DFT results

formula	space group	system	expt.	theory	remark	result
tetragonal holmium orthovanadate	I41/a	-	HoVO4 (I41/amd): volume = 13.30 Å³/atom (diffraction)	GGA-PBEsol	-	volume 11.5 A^3/atom
rhombohedral InBS3	R32	-	-	r²SCAN+rVV10	-	formation energy per atom -0.42 eV per atom
tetragonal Al5Ag38Ta8Sc29	I-42m	-	-	r²SCAN	the magnetic order is undecided	magnetic moment 0.01 μB per atom
orthorhombic OsBi2YO7	Amm2	-	-	r²SCAN	-	formation energy per atom -1.85 eV per atom
TiMnAuP	Pm	-	-	r²SCAN+rVV10	-	calculated VBM–CBM gap 0.00 eV
trigonal CrSc5Fe3Cu3O15	P31m	-	-	r²SCAN+U	-	formation energy per atom -2.58 eV per atom
hexagonal arsenic telluride	P63	-	-	r²SCAN+D4	-	magnetic moment 0.00 μB per atom
hexagonal Na6Cd2O8	P-6m2	-	-	r²SCAN+rVV10	-	formation energy per atom -1.19 eV per atom
Nb2Mn3Te	C2	-	-	r²SCAN	-	formation energy per atom -0.03 eV per atom
monoclinic Zr4Y2O11	Cc	-	Zr0.8Y0.4O2.2 (alloy, cubic, Fm-3m): density = 5.75 g/cm³ (single crystal, 298 K)	r²SCAN	-	density 5.75 g/cm³; energy above the convex hull of competing phases -8 meV per atom; cohesive energy of the solid 7.47 eV per atom
Ti7Mn4Co4Ga	P-43m	-	-	r²SCAN	-	magnetic moment 0.00 μB per atom
BeCr2O4	Fd-3m	(310) surface	-	r²SCAN	may be polar	surface energy per unit area 1.99 J/m²
monoclinic Ta2SrH6	Cc	(111) slab	-	r²SCAN	-	surface energy per unit area 1.03 J/m²
orthorhombic Ni3Zr	Pmmn	-	Ni3Zr (P63/mmc): volume = 13.27 Å³/atom (diffraction)	r²SCAN	-	volume 12.9 A^3/atom
rhombohedral Sn2GeAs4	R-3	-	-	r²SCAN+rVV10	-	volume 24.1 A^3/atom
hexagonal MnTi7HfB18	P6mm	-	-	r²SCAN	-	bulk modulus 254 GPa